Calculated properties

Hf2Pd [I4/mcm] was studied in DFT-r2SCAN, where its net magnetic moment μ equals 0.00 μ_B/atom.
In8Te [I4/mmm] was studied in r2SCAN, from the optical spectrum, where its free-carrier plasma frequency ω<sub>p</sub> equals 6.21 eV.
Within r2SCAN+rVV10, Cu<sub>2</sub>HgGeSeS<sub>3</sub> [Cm] is found to have a net magnetic moment μ of 0.00 μ_B/atom.
Mg3Ti2O7 [Cmc21] was studied in DFT-HSE06, where its heat of formation equals -2.98 eV/atom.
Within DFT-r2SCAN, the (01-12) surface plane of Ti<sub>8</sub>C<sub>2</sub>N<sub>3</sub> [R-3m] is found to have a surface energy per unit area of 1.95 J/m².
Rb2PbO3 [Pnma] was studied in DFT-r2SCAN, where its atomic volume equals 20.4 Å³/atom. As measured, it has a volume of 20.16 Å³/atom (diffraction).
Re<sub>3</sub>Ni<sub>4</sub> [I4/mmm] was studied in DFT-r2SCAN, where its heat of formation equals 0.07 eV/atom.
CeNi4Zn8 [I4/mmm] was studied in DFT-r2SCAN, where its atomic volume equals 14.0 Å³/atom.